First-principles data

formula  symmetry  system  method  remark  theoretical band gap [eV]  measured
tetragonal manganese aluminum  P4/mmm, #123  under an applied pressure of 10 GPa  HISS  -  0.00  -
tetragonal zinc tin phosphide  P-4m2, #115  under an applied pressure of 4 GPa  r2SCAN  -  1.00  ZnSnP2 (chalcopyrite, I-42d): band gap 1.45 eV (300 K, direct, undoped)
monoclinic As2BaGeO8  C2/m, #12  (001) in-plane biaxial strain of -2%  GW (G0W0@r2SCAN)  -  6.16  -
tetragonal Fe3V  I4/mmm, #139  -  PBEsol  doubtful  0.00  -
rhombohedral Al3CuGaInO8  R3m, #160  -  M06  -  2.19  -
B20 ruthenium monosilicide  -  (001) in-plane biaxial strain of +1.5%  TPSS  doubtful: the gap is so narrow that the bands may be crossed or inverted  0.13  unstrained RuSi (P213): band gap 0.26 eV (electrical transport)
PrCo2B2  I4/mmm  -  PBEsol+U  -  0.00  -
orthorhombic Al2InP2Sb  Imm2, #44  at the lattice parameters of InAl2P2As  CAM-B3LYP  -  3.45  -
LaCo5Al2  I4/mmm  -  PBEsol  -  0.00  -
trigonal Cu3Ir4Pb2  P-3m1, #164  -  HISS  -  0.00  -
cubic aluminum nitride  Fm-3m, #225  +3.6% [110]/[001] shear strain  HSE06  -  5.58  unstrained AlN (phase not stated): band gap 6.2 eV (extrapolated to 0 K, Varshni fit)
Rb5AuO2Te  P4/mmm  on the lattice of Rb5AgO2Te  HISS  -  2.76  -